Calculated properties

Compound & Symmetry & System & Method & Remark & Result & measured \\
\hline
fcc iridium & - & ε$_{biax}$ = -0.8% in the (111) plane & HSE06 & - & calculated band gap 0.00 eV & unstrained Ir (Fm-3m): band gap 0 eV (a metal, no gap) \\
Ga$_{2}$LaSr & Amm2 & - & HSE06 & - & density of states within about 0.2 eV of the Fermi level 0.669 states/eV per atom; mean Fermi velocity 2.834 10⁵ m/s & - \\
GaHf$_{3}$Ir$_{6}$Zn$_{2}$ & Immm & - & PBEsol & without LO-TO splitting & highest zone-center phonon 192 cm-1 & - \\
GaPtSr & P6$_{3}$/mmc & - & r2SCAN & - & density of states within about 0.2 eV of the Fermi level 0.547 states/eV per atom; Drude plasma energy (mean over directions) 5.452 eV; Drude plasma energy (in the basal plane) 6.038 eV; Drude plasma energy (along c) 4.031 eV; resistivity times mean free path, ρλ (mean over directions) 12.61 10⁻¹⁶ Ω m²; resistivity times mean free path, ρλ (in the basal plane) 10.85 10⁻¹⁶ Ω m² & - \\
CdMg3TeSSe2 & Amm2 & - & PBEsol & - & lowest optical phonon at the zone centre (negative if imaginary) 33.63 cm⁻¹ & - \\
B$_{2}$GaP$_{3}$ & P3m1 & ε$_{biax}$ = +1.6% in the (0001) plane & PBEsol & without LO-TO splitting & highest zone-center phonon 754 cm-1 & - \\
Al3Rh3Ni2PdZn3 & Imm2 & - & PBEsol & - & volume 12.8 Å³/atom & - \\
AlLa$_{2}$Y & I$\bar{4}$m2 & - & WC & - & mean Fermi velocity 2.641 10⁵ m/s & - \\
Ag2GeS2Te & Cmc21 & - & HSE06 & - & highest zone-centre vibration of the computed cell 406.4 cm⁻¹ & - \\
As$_{7}$B$_{3}$Ga$_{4}$ & R3m & - & PBEsol & without LO-TO splitting & highest zone-center phonon 635 cm-1 & - \\
Cd$_{3}$Hg$_{2}$S$_{4}$Te & Imm2 & +3% (100) biaxial strain, out-of-plane dimension fixed & PET-MAD-S 1.6 (machine-learned potential) & - & lowest optical phonon at the zone centre (negative if imaginary) 16.66 cm⁻¹ & - \\
GaLa$_{2}$Pd & Amm2 & - & HSE06 & - & density of states within about 0.2 eV of the Fermi level 0.812 states/eV per atom; mean Fermi velocity 3.129 10⁵ m/s & - \\
AuO$_{2}$Y & R$\bar{3}$m & - & PBEsol & - & volume 16.2 Å³/atom & - \\
AuCa$_{2}$In$_{3}$ & Cm & - & PET-OMat-S (machine-learned potential) & - & volume 26.2 Å³/atom & - \\
CaCoMnGe2 & I-4m2 & +1.5% biaxial strain in the (001) plane & r2SCAN & - & lowest optical phonon at the zone centre (negative if imaginary) -320.1 cm⁻¹ & - \\
Al$_{2}$Ru & Fm$\bar{3}$m & - & PBEsol & without LO-TO splitting & highest zone-center phonon 325 cm-1 & - \\
MgHgSe2 & Cm & - & LDA & - & volume 26.2 Å³/atom & - \\
BaIInO$_{6}$ & P312 & - & PBEsol & - & bulk modulus 83 GPa & - \\
NiRhScSi$_{2}$ & I$\bar{4}$m2 & - & PBEsol & - & lowest optical phonon at the zone centre (negative if imaginary) 165.8 cm⁻¹ & - \\
GdFClI & R3m & - & rVV10 & - & magnetic moment 1.75 μB/atom & - \\
AlInN$_{5}$Sc$_{3}$ & Imm2 & - & PBEsol & - & lowest optical phonon at the zone centre (negative if imaginary) -77.60 cm⁻¹ & - \\
LaO$_{8}$V$_{2}$Y & I$\bar{4}$m2 & - & PBEsol & - & static dielectric constant 12.5 & - \\
CsRbLiGaH$_{6}$ & P3m1 & - & LDA & - & calculated smallest direct gap 1.111 eV & - \\
spinel CdAl2O4 & Fd-3m & - & r2SCAN+D3(BJ) & - & static dielectric constant 9.0 & - \\
AgCu$_{2}$Mg$_{3}$ & P4/mmm & - & PBEsol & - & bulk modulus 75 GPa & - \\
Ag3SO4F & P-43m & -3% uniaxial strain along [110] & r2SCAN & without LO-TO splitting & highest zone-center phonon 1066 cm-1 & - \\
Se$_{2}$TeZn$_{3}$ & P3m1 & - & optPBE-vdW & - & formation energy -0.61 eV/atom & - \\
CNNaO & R$\bar{3}$ & - & r2SCAN & - & lowest optical phonon at the zone centre (negative if imaginary) 57.69 cm⁻¹; mean electronic relative permittivity 2.027; long-wavelength refractive index (mean over directions) 1.424; birefringence (extraordinary less ordinary index) 0.268 & - \\
C$_{7}$Mo$_{2}$Si$_{2}$Ti$_{3}$ & R3m & ε$_{biax}$ = -2.25% in the (0001) plane & r2SCAN & - & energy relative to the unstrained cell 13.45 meV/atom; mean in-plane stress, positive in tension -8.293 GPa & - \\
CrV$_{3}$Zr$_{2}$ & R$\bar{3}$m & - & HSE12s & - & calculated band gap 0.00 eV & - \\
ScW & P4/nmm & in the TiW lattice & LDA & - & density of states within about 0.2 eV of the Fermi level 0.821 states/eV per atom; mean Fermi velocity 3.986 10⁵ m/s & - \\
CaAgSbO4 & I-4 & on the lattice of CaAgAsO4 & PBEsol & doubtful & mean electronic relative permittivity 3.766; long-wavelength refractive index (mean over directions) 1.941 & - \\